Calculated properties

When the platinum aluminum germanide Pt9Al2Ge (P-3m1) is calculated with DFT-PBEsol, the volume per atom is 14.7 Å^3/atom.
We ran DFT-PBEsol on α-GeTe (R3m) (-0.5% biaxial strain in the (11-20) plane) and found that its computed bandgap energy is 0.32 eV. Experiment gives unstrained GeTe (distorted rock salt, R3m) a band gap of 0.6 eV.
We ran PET-OMAD-S (machine-learned potential) on Ga2AlSbAs2 (I-4m2) and found that its formation energy from the elements is -0.27 eV per atom.
We ran HSE06@PBE on ordered KCl0.5Br0.5 (R-3m) and found that its computed lowest direct bandgap is 5.709 eV.
When GeSi2N4 (P21/m) (+2% (001) biaxial strain) is calculated with DFT-PBE, the elastic strain energy is 10.93 meV/atom and the mean in-plane stress σ∥ (positive = tensile) is 7.645 GPa.
We ran PBE0@PBE on Na2MoO4 (Fd-3m) (+1.5% biaxial strain in the (111) plane, other dimensions held) and found that its computed bandgap energy is 6.87 eV. Experiment gives unstrained Na2MoO4 (Fd-3m) an optical gap of 4.57 eV (absorption edge from [F(R)hv]^2 plot, UV-Vis diffuse reflectance).
When IrCoNi2Si4 (Pm) (+1.2% biaxial strain in the (001) plane) is calculated with DFT-PBEsol, the volume per atom is 12.5 Å^3/atom.
When ordered Ga0.5Al0.5Sb (P3m1) is calculated with MACE-MPA-0 (machine-learned potential), the K0 is 51 GPa.
When the lithium magnesium tantalum oxide Li2MgTa2O7 (I4/mmm) is calculated with DFT-PBE, the electron effective mass m* is 0.45 m_e.
When the bismuth selenide Bi2Se3 (Pnma) (1.5 GPa) is calculated with DFT-HSE06, the computed bandgap energy is 1.28 eV. Measurements on Bi2Se3 (tetradymite, R-3m) at ambient pressure find a band gap of 0.27 eV (298 K).
When the niobium carbide NbC (P-6m2) (same cell size and shape as NbN) is calculated with PET-OMAD-S (machine-learned potential), the elastic stiffness coefficient c44 is 94.97 GPa.
We ran DFT-PBE on the hafnium vanadium oxide HfVO4 (P21) and found that its formation energy from the elements is -2.86 eV per atom.
We ran DFT-PBE on HfWS5 (I4mm) and found that its unit-cell edge length a is 6.513 angstrom, its c is 11.56 angstrom, its ρ_calc is 3.538 g/cm^3, its average nearest-neighbor distance is 2.295 angstrom, its d_min(S–first shell) is 2.220 angstrom and its longest S bond length in the first coordination shell is 2.444 angstrom.
We ran DFT-PBEsol on Ti2CN (R-3m) (uniaxially strained by -0.8% along [0001]) and found that its unit-cell edge length a is 3.012 angstrom, its c is 29.23 angstrom, its ρ_calc is 5.283 g/cm^3, its average nearest-neighbor distance is 2.111 angstrom, its d_min(Ti–first shell) is 2.105 angstrom and its longest Ti bond length in the first coordination shell is 2.141 angstrom.
We ran PET-OMat-S (machine-learned potential) on NiTaNbMo3 (Cmm2) and found that its K0 is 214 GPa.
When the ruthenium palladium nickel germanide RuPd2NiGe4 (Pm) is calculated with MACE-MPA-0 (machine-learned potential), the formation energy from the elements is -0.35 eV per atom.
When Mg3SeTe2 (Imm2) (+2.25% (010) biaxial strain) is calculated with DFT-r2SCAN, the unit-cell edge length a is 4.546 angstrom, the unit-cell edge length b is 13.11 angstrom, the c is 6.408 angstrom, the ρ_calc is 3.540 g/cm^3, the average nearest-neighbor distance is 2.675 angstrom and the d_min(Te–first shell) is 2.806 angstrom.
We ran LDA (VWN) on the cadmium phosphide CdP4 (P21/c) and found that its computed lowest direct bandgap is 0.515 eV. As measured, it has a band gap of 1.15 eV (monoclinic, polycrystal, thermal gap from electrical measurements, resistivity and Hall constant).
We ran DFT (LDA) on the strontium hafnium zirconium oxide Sr2HfZrO6 (P21/c) (+0.8% (001) biaxial strain) and found that its computed bandgap energy is 3.67 eV.
When a 2D sheet of neodymium lanthanum bromide NdLaBr4 (biaxially strained in plane by +6%) is calculated with RPBE (remark: doubtful), the density of states within about 0.2 eV of the Fermi energy is 0.269 states/eV per atom and the degree of spin polarisation around EF is 54.96 %.
We ran DFT-PBEsol on YAgSTe (Pmm2) (+1% (001) biaxial strain) and found that its elastic strain energy is 1.254 meV/atom and its mean in-plane stress σ∥ (positive = tensile) is 0.938 GPa.
When Ga3Al3As2Sb4 (Cm) (-0.8% (100) biaxial strain) is calculated with DFT-r2SCAN, the hole eff. mass (directional harmonic avg.) is 0.190 m_e, the elastic strain energy is 1.479 meV/atom and the mean in-plane stress σ∥ (positive = tensile) is -1.071 GPa.
We ran rev-vdW-DF2 on MgGeSn4O6 (P4mm) (4.5 GPa) and found that its unit-cell edge length a is 3.808 angstrom, its c is 12.49 angstrom, its ρ_calc is 6.122 g/cm^3, its average nearest-neighbor distance is 2.131 angstrom, its d_min(O–first shell) is 1.964 angstrom and its longest O bond length in the first coordination shell is 2.243 angstrom.
We ran PET-OMat-S (machine-learned potential) on rock-salt VC (Fm-3m) and found that its K0 is 274 GPa.
We ran B3LYP on ordered Al0.75Sc0.25N (P-43m) and found that its computed lowest direct bandgap is 5.454 eV.
We ran DFT-PBEsol on InAgO (Cmme) and found that its volume per atom is 17.9 Å^3/atom.
We ran DFT-PBE on the scandium tantalum oxide ScTaO4 (P21/c) (-3.6% (001) biaxial strain) and found that its unit-cell edge length a is 7.183 angstrom, its unit-cell edge length b is 5.007 angstrom, its c is 7.814 angstrom, its ρ_calc is 6.925 g/cm^3, its average nearest-neighbor distance is 1.938 angstrom and its d_min(Sc–first shell) is 2.012 angstrom.
When Sn3BrI5 (P3m1) is calculated with r²SCAN+rVV10, the K0 is 15 GPa.
When dolomite-type SrB2SnO6 (R-3) (+2% (0001) biaxial strain) is calculated with DFT-PBE, the total (electronic + ionic) dielectric constant is 10.0.
We ran SevenNet-0 (machine-learned potential) on cubic double perovskite Ba2BiSbO6 (uniaxially strained by -1% along [111]) and found that its elastic strain energy is 0.629 meV/atom and its longitudinal stress in uniaxial tension (+) or compression (−) is -1.243 GPa.
We ran PBEsol+D3 on Ga6N2As3Sb (P3m1) and found that its formation energy from the elements is -0.12 eV per atom.
We ran DFT-PBE on B2 CoTi (Pm-3m) and found that its formation energy from the elements is -0.40 eV per atom. As measured, CoTi (Pm-3m) has a formation enthalpy of -82.6 kJ/mol (298 K, direct synthesis calorimetry).